Simulation summary

At the PET-OMAD-S (machine-learned potential) level, ordered In₀.₅Ga₀.₅Sb₀.₅P₁.₅ (P3m1, #156) shows a VRH shear modulus G of 14.37 GPa, a VRH Young's modulus of 39.50 GPa, an elastic modulus C11 of 88.15 GPa, an elastic modulus C12 of 69.97 GPa, an elastic modulus C13 of 31.87 GPa and an elastic modulus C33 of 59.06 GPa.
According to PET-OMAD-S (machine-learned potential), niningerite (MgS) has an atomic volume of 17.4 A^3/atom. In experiments on it, the volume is 17.61 Å³/atom (diffraction).